MACE-MPA-0 (machine-learned potential) gives rhombohedral lithium niobate (space group #161) a volume per atom of 11.2 Å³/atom. When it is measured, the volume is 10.61 Å³/atom (293 K, diffraction).

PBE gives monoclinic GeSiN2O (space group #8) (+3% [010] uniaxial strain, lateral dimensions fixed) an electron band mass of 0.44 m0.

HSE06 predicts that triclinic ordered Sc0.2Ga0.4Al0.4N (space group #2) has a theoretical energy gap of 3.44 eV.

WC predicts that monoclinic ordered Hf0.5Zr0.5Si0.5Ge0.5 (space group #6) has a density of states N(E) averaged over approximately E_F ± 0.4 eV of 0.338 states/eV per atom.